Task: estimate the r²SCAN result for rhombohedral GdOPZn in R-3m, #166.
Answer: V/N 17 Å³ per atom

Task: estimate the r²SCAN result for LiNbO2 in R3m.
Answer: V/N 10 Å³ per atom
Experiment gives LiNbO2 (P63/mmc) a volume of 9.66 Å³/atom (diffraction).

Q: What does r²SCAN give for triclinic I4O12Ti in P-1, #2?
A: The V/N is 15 Å³ per atom.

Q: What does r²SCAN give for hexagonal AgAuIn2O4 in P-6m2, #187?
A: The V/N is 15 Å³ per atom.

Q: What does r2SCAN+rVV10 give for hexagonal ordered W0.75Mo0.25Se2 in P-6m2, #187?
A: The V/N is 21 Å³ per atom.

Task: estimate the r²SCAN result for Cu2MgSiTeSe3 in Cm.
Answer: V/N 23 Å³ per atom

Q: What does r2SCAN+U give for cubic MnO6Sr2Zr in Fm-3m, #225?
A: The V/N is 12 Å³ per atom.

Q: What does r²SCAN give for 1:2 ordered perovskite Ba3CaO9Ta2?
A: The V/N is 15 Å³ per atom.

Task: estimate the r²SCAN result for monoclinic BNa3O3 in P21/c, #14.
Answer: V/N 12 Å³ per atom
Experiment gives it a volume of 12.18 Å³/atom (diffraction).

Q: What does r²SCAN give for calcium-intercalated graphite (C6Ca)?
A: The V/N is 10 Å³ per atom.

Task: estimate the r²SCAN result for monoclinic MoP4 in C2/c, #15.
Answer: V/N 16 Å³ per atom

Q: What does r²SCAN give for α-AgVO3 in C2/c?
A: The V/N is 14 Å³ per atom.
When AgVO3 (C2/c) is measured, the volume is 14.08 Å³/atom (diffraction).